Compound, Space group, System, Method, Remark, Result, lab value
Sn2Ge3Si7, Cm, -, PET-MAD-S 1.6 (machine-learned potential), -, heat of formation 0.11 eV per atom, -
NiW2, Fm-3m, -, MACE-MPA-0 (machine-learned potential), without LO-TO splitting, highest phonon wavenumber at q = 0 (without LO–TO splitting) 177 cm-1, -
LuNi5, P6/mmm, +1% uniaxial strain along [1-100], DFT-PBE, -, V/N 13.4 Å³ per atom, unstrained LuNi5 (P6/mmm): volume 13.39 Å³/atom (diffraction)
Al4N3F3, C2, -1% biaxial strain in the (001) plane, DFT-PBE, -, me* 0.35 m0, -
InGaSb2, P3m1, +3% uniaxial strain along [1-100], PET-OMAD-S (machine-learned potential), -, wavenumber of the lowest-lying optical phonon at the Brillouin zone centre (negative if imaginary) 32.55 cm-1, -
ScGaO3, R3c, on the lattice of ScAlO3, DFT-HSE06, -, calculated electronic band gap 6.65 eV, -
TaW2O8, Amm2, +1.6% uniaxial strain along [010], PET-OMat-S (machine-learned potential), -, V/N 12.3 Å³ per atom, -
CsGeI3, R3m, -, optB86b-vdW, -, me* 0.24 m0, -